First-principles data

Hf₆AlP₂ (#139)
functional: r2SCAN+rVV10
density: 10.65 g/cc
E_hull (compound itself excluded from the hull): 226 meV/atom
cohesive energy per atom: 6.31 eV atom⁻¹
Fermi-level density of states: 0.43 per eV per atom

Zn2Ni2O5 (Cm)
functional: r2SCAN+U
density: 6.15 g/cc
E_hull (compound itself excluded from the hull): 50 meV/atom
Fermi-level density of states: 0.14 per eV per atom

Hf2MnCo (P4/mmm), (103) surface
functional: r2SCAN
surface energy per unit area: 2.21 J/m²

ZrCo₃Ge₃ (#139)
functional: r2SCAN
ΔHf: -0.25 eV atom⁻¹

Fe₃GaAs₂ (#166)
functional: r2SCAN
density: 7.19 g/cc
E_hull (compound itself excluded from the hull): 228 meV/atom
cohesive energy per atom: 3.73 eV atom⁻¹
Fermi-level density of states: 0.49 per eV per atom

CaMoFe (#63)
functional: r2SCAN
magnetic moment: 0.00 μ_B/atom

NiCoV₂O₇ (#9)
functional: r2SCAN+U
maximal altermagnetic spin-splitting energy: 0.20 eV
average altermagnetic (AM) splitting of opposite-spin bands: 0.028 eV
altermagnetic (AM) stabilisation energy ΔE = min(E_non-AM) − min(EAM): 1.1 meV per magnetic atom

MgSnSe (#63)
functional: r2SCAN+rVV10
ΔHf: -0.90 eV atom⁻¹

FeCoP (#62)
functional: r2SCAN
atomic volume: 10.8 A^3/atom

β-B2O3 (Cmc21)
functional: r2SCAN
calculated direct band gap: 9.66 eV

potassium metaantimonate (KSbO₃) (#227)
functional: r2SCAN
atomic volume: 14.5 A^3/atom
experimental value: KSbO3 (R-3): volume 15.11 Å³/atom (diffraction)

Co₃TiS₅ (#164)
functional: r2SCAN+rVV10
ΔHf: -0.83 eV atom⁻¹

Nb₂V₃Ge (#166)
functional: r2SCAN
density: 7.59 g/cc
cohesive energy per atom: 5.40 eV atom⁻¹
Fermi-level density of states: 0.92 per eV per atom

Zn₇Fe₂O₁₀ (#160)
functional: r2SCAN+U
magnetic moment: 0.00 μ_B/atom

Ba₃Nb₂Re₂O₁₂ (#224)
functional: HSE06
remark: the magnetic order is undecided
magnetic moment: 0.00 μ_B/atom

KLaVWO₆ (#148), (10-17) surface
functional: r2SCAN
surface energy per unit area: 1.23 J/m²

Ga₂GeTe₄ (#1)
functional: r2SCAN+rVV10
density: 5.50 g/cc
E_hull (compound itself excluded from the hull): 93 meV/atom
cohesive energy per atom: 3.08 eV atom⁻¹

ordered Sb₂Se₁.₅S₁.₅ (#11)
functional: r2SCAN+rVV10
density: 5.16 g/cc
E_hull (compound itself excluded from the hull): 1 meV/atom
cohesive energy per atom: 3.15 eV atom⁻¹

Ag₂ZnSnS₃ (#15)
functional: r2SCAN+rVV10
atomic volume: 22.1 A^3/atom

TiVSi₄ (#38)
functional: r2SCAN
atomic volume: 13.5 A^3/atom

TiTaO₄ (#2)
functional: r2SCAN+U
calculated direct band gap: 1.31 eV

Cu₃AsTe₄ (#215)
functional: r2SCAN+rVV10
atomic volume: 26.1 A^3/atom

TmFePt₄ (#216)
functional: r2SCAN
atomic volume: 17.3 A^3/atom

ordered Sr₀.₂₅Ca₀.₇₅MnO₃ (#26)
functional: r2SCAN+U
magnetic moment: 0.00 μ_B/atom

Mg3WP4 (P-1)
functional: r2SCAN+rVV10
ΔHf: -0.50 eV atom⁻¹

HfCrAs (#189)
functional: r2SCAN
atomic volume: 16.3 A^3/atom

Hf₄CrC₃P₂ (#164), double counting: fixed, bands: r2scan, kelvin: 600
functional: r2SCAN+DMFT at 600 K with a fixed double counting
magnetic-ion character at the poorer band edge in DMFT, set to 0 if gapless or if a wide band determines the gap: 0.00 %

Sm₁₆AsS₁₅ (#47), (401) surface
functional: r2SCAN
work function: 2.34 eV

NbGe5 (P-1), no spin
functional: r2SCAN
atomic volume: 20.0 A^3/atom

CoPdZn₂ (#225)
functional: r2SCAN
atomic volume: 13.2 A^3/atom

Bi2ZnFeTe5 (C2/m)
functional: r2SCAN+rVV10
site magnetic moment (max.): 3.24 Bohr magnetons
saturation magnetization: 0.00 T
magnitude of the spin polarization at the Fermi level: 0.00 %
energy gain of the FM state over the most stable alternative spin configuration: -143 meV per magnetic atom

Hf₂Mo₂N (#123)
functional: r2SCAN
magnetic moment: 0.00 μ_B/atom